Computed values

According to PBEsol, Ge$_2$NiPt$_3$Si$_2$ in Pm (ε$_{biax}$ = -4.5% in the (001) plane, all other strains zero) has an electronic density of states near the Fermi level (within about 0.2 eV) of 0.275 states/eV per atom, a strain energy per atom of 89.92 meV atom⁻¹ and a mean in-plane stress σ$_∥$ (positive = tensile) of -23.66 GPa.
According to PBEsol, IPb$_2$Sb in P3m1 has an elastic stiffness constant C$_{11}$ of 35.82 GPa, an elastic stiffness constant C$_{12}$ of 16.21 GPa, an elastic stiffness constant C$_{13}$ of 16.61 GPa, an elastic stiffness constant C$_{33}$ of 30.22 GPa and an elastic stiffness constant C$_{44}$ of -3.90 GPa.
At the LDA level, AlB$_4$Cr$_3$ in Pmmm shows a computed VBM–CBM gap of 0.00 eV.
At the PBEsol level, SiGe15 in P3m1 (+2% biaxial strain in the (0001) plane) shows a perpendicular strain ε$_⊥$ along the (0001) normal of -0.830 %.
According to PBEsol, α-H$_2$LiN (+1.5% [001]/[110] shear strain) (remark: doubtful) has a reciprocal of the direction-averaged inverse hole effective mass of 4.066 mₑ.
According to PBE, C$_2$ScTlZn in P$\bar{4}$m2 (pressure: 20 GPa) (remark: doubtful) has an electronic density of states near the Fermi level (within about 0.2 eV) of 0.071 states/eV per atom.
At the PBEsol level, theta-Al$_2$O$_3$ ((001) biaxial strain, ε = -2%) shows a distance from oxygen to the furthest atom in its first coordination sphere of 1.966 angstrom and a perpendicular strain ε$_⊥$ along the (001) normal of 1.263 %.
At the CHGNet 0.3.0 (machine-learned potential) level, WMoSi4 in Cmme (-2% biaxial strain in the (010) plane) shows a cell volume per atom of 13.4 Å3/atom.
According to MEAM (force field), MnFe2Co in C2/m has a lowest q = 0 optical phonon frequency ν$_{opt}$ (minus sign if imaginary) of 74.77 1/cm.
At the PBEsol level, B2 LiPd ((001) biaxial strain, ε = +2%) shows a lowest q = 0 optical phonon frequency ν$_{opt}$ (minus sign if imaginary) of 376.9 1/cm.
At the PBE level, a 2D slab of AlGa$_5$Se$_6$ (under an in-plane biaxial strain of -1.5%) (remark: without LO-TO splitting) shows an ω$_{max}$(Γ) of 386 1/cm.
Experimentally, unstrained F3Fe (pyrochlore, Fd-3m) has an ordered moment of 3.32 μB (for Fe, neutron diffraction). According to PBEsol, cubic F$_3$Fe in Pm$\bar{3}$m ((001) biaxial strain, ε = +0.8%) has a maximum spin magnetic moment on a single atom of 3.908 μ_B, a strain energy per atom of 1.288 meV atom⁻¹ and a mean in-plane stress σ$_∥$ (positive = tensile) of 1.898 GPa.
At the PBE level, LaO$_6$V$_2$Y in P4/mmm (remark: not the ground state) shows an electronic density of states near the Fermi level (within about 0.2 eV) of 0.668 states/eV per atom.
At the HSE06 level, B$_2$N$_3$Sc in Amm2 (using the AlB$_2$N$_3$ cell parameters) shows a computed VBM–CBM gap of 1.71 eV.
According to rev-vdW-DF2, ordered CsPbCl$_{0.5}$Br$_{2.5}$ in Fmm2 (ε$_{biax}$ = -2.4% in the (010) plane, all other strains zero) has a reciprocal of the direction-averaged inverse hole effective mass of 0.227 mₑ.
At the PBEsol level, fluorite-type SnO2 in Fm-3m shows an electronic density of states near the Fermi level (within about 0.2 eV) of 0.010 states/eV per atom.
According to GFN1-xTB (tight binding), Se$_3$W in P4/mbm ((001) biaxial strain, ε = -1.5%) (remark: doubtful: it relaxed to a cell whose proportions differ from the given one's by over 8%) has a strain energy per atom of 0.617 meV atom⁻¹ and a mean in-plane stress σ$_∥$ (positive = tensile) of -0.180 GPa.
At the PBE level, CdMg$_2$Pb in Pmm2 ((100) biaxial strain, ε = -3%) shows a computed VBM–CBM gap of 0.00 eV.
At the WC level, Sr2TiNbO6 in P4/mmm shows an electronic density of states near the Fermi level (within about 0.2 eV) of 0.188 states/eV per atom.
According to PBEsol, CCr$_2$NNb$_2$ in P4mm (uniaxially strained by +3% along [100]) has a unit cell dimension c of 7.168 angstrom, a ρ of 7.781 g cm⁻³, an average nearest-neighbor distance of 2.038 angstrom, a shortest N–neighbor distance in the first coordination shell of 1.960 angstrom, a distance from nitrogen to the furthest atom in its first coordination sphere of 2.232 angstrom and an avg. transverse strain ε$_T$ of -0.826 %.
According to r2SCAN, Si2GeSn in Pm (+3% biaxial strain in the (010) plane) (remark: without LO-TO splitting) has an ω$_{max}$(Γ) of 426 1/cm.
Experiment gives unstrained Gd2O3 (Ia-3) a highest zone-centre phonon of 569 cm⁻¹ (powder, Raman). According to SevenNet-0 (machine-learned potential), hexagonal Gd2O3 in P-3m1 (-3% uniaxial strain along [1-100]) (remark: without LO-TO splitting) has an ω$_{max}$(Γ) of 458 1/cm.
At the PBEsol level, AlInMn in Fmmm (ε$_{biax}$ = -2.4% in the (010) plane, all other strains zero) shows a net spin moment of 0.43 μB per atom.
At the PBE level, MoNbO$_8$V$_2$ in Cmmm ((100) biaxial strain, ε = +2%) shows a lattice constant a of 6.589 angstrom, a cell parameter along the b axis of 6.898 angstrom, a ρ of 5.154 g cm⁻³, an average nearest-neighbor distance of 1.996 angstrom and a perpendicular strain ε$_⊥$ along the (100) normal of -0.637 %.
According to PBEsol, O$_2$PbSeZr in P4/mmm (remark: doubtful: it includes the strain energy of another functional's geometry) has an enthalpy of formation of -1.88 eV/atom.
At the GFN1-xTB (tight binding) level, ordered In$_{0.5}$Ga$_{0.25}$Al$_{0.25}$N in I$\bar{4}$2m shows a ΔE relative to the I$\bar{4}$ configuration of 17.12 meV atom⁻¹.
At the RPBE level, LuO$_4$Ta in P$\bar{4}$m2 (remark: doubtful: it includes the strain energy of another functional's geometry) shows an enthalpy of formation of -2.75 eV/atom.
According to LDA, HfVO4 in I-4m2 (started as Imm2) has an enthalpy of formation of -3.29 eV/atom.
According to PBEsol, ordered Cd$_{0.75}$Zn$_{0.25}$Se in Cm ((010) biaxial strain, ε = -1%) has a distance from cadmium to the furthest atom in its first coordination sphere of 2.646 angstrom and a perpendicular strain ε$_⊥$ along the (010) normal of 1.118 %.
According to r2SCAN, MgO$_4$SiZn in Imma (uniaxial [010] strain of +2.4%, laterally clamped) has a computed VBM–CBM gap of 3.69 eV.
At the LDA level, ordered Sr$_{0.5}$Ca$_{0.5}$NbO$_3$ in P4/mmm shows a cell volume per atom of 12.5 Å3/atom.
At the r2SCAN level, C$_2$MoSi in P$\bar{4}$m2 ((001) biaxial strain, ε = +2%) (remark: doubtful) shows a strain energy per atom of 8.520 meV atom⁻¹.